* ordered Sn0.4Si0.2Ge0.4 [R3m], at a pressure of 8 GPa: DFT (r2SCAN) V/N 24.2 Å^3/atom
* defect chalcopyrite HgIn2Se4: DFT (PBEsol) Hill-averaged shear modulus GH 15.18 GPa, VRH-averaged elastic modulus E 38.79 GPa, C11 39.77 GPa, C12 21.83 GPa, C13 23.97 GPa, C33 42.65 GPa
* Ta2NbRuN4 [Pmm2]: DFT (r2SCAN) theoretical density 11.88 g/cm3, mean nearest-neighbour distance 2.129 Å, lattice constant a 2.952 Å, b 5.723 Å, lattice parameter c 5.065 Å, average Ru-site bond length (6 nearest neighbors) 2.296 Å
* Mg5NbO6 [C2/m]: DFT (r2SCAN) (remark: doubtful: a missing or small moment may come from starting with too little spin, or none) average DOS within approximately ±0.4 eV of the Fermi level 0.571 states/eV per atom
* CaGeAs2O8 [C2/m]: MACE-MPA-0 (machine-learned potential) bulk elastic modulus 66 GPa
* TaIr5 [Cmmm], +1.5% (001) biaxial strain: DFT (LDA) average DOS within approximately ±0.2 eV of the Fermi level 0.654 states/eV per atom
* AgAl2O3I [Cm]: r²SCAN+D4 average DOS within approximately ±0.2 eV of the Fermi level 0.044 states/eV per atom
* Ba2CaCl6 [P-62m]: TASK calculated VBM–CBM gap 6.07 eV
* KRbMg3GeP4 [P2], [001] axis strained uniaxially by +2.4%: hybrid DFT (HSE06) calculated smallest direct gap 2.011 eV, strain energy per atom 1.019 meV atom⁻¹, uniaxial stress σ (positive in tension) 0.502 GPa
* NiSi2 [Cmce]: vdW-DF2 V/N 14.3 Å^3/atom; vs experiment: NiSi2 (Fm-3m): volume 13.17 Å³/atom (diffraction)
* Ba2SrPbSe4 [P2/m], +2.25% biaxial strain in the (001) plane: DFT (LDA) V/N 32.0 Å^3/atom
* hexagonal CdSe: WC V/N 28.4 Å^3/atom; vs experiment: volume 28.05 Å³/atom (diffraction)
* Se [P3121]: vdW-DF2 V/N 31.1 Å^3/atom; vs experiment: volume 27.10 Å³/atom (diffraction)
* TiNiCuIn [F-43m]: DFT (PBEsol) lowest zone-centre optic mode frequency (negative when imaginary) 134.1 cm⁻¹
* YCuAs [P-6m2]: SCAN (remark: doubtful: it includes the strain energy of another functional's geometry) formation energy -1.04 eV per atom
* Mg4Ag5PdSn2 [Cm]: BEEF-vdW (remark: doubtful: it includes the strain energy of another functional's geometry) formation energy -0.19 eV per atom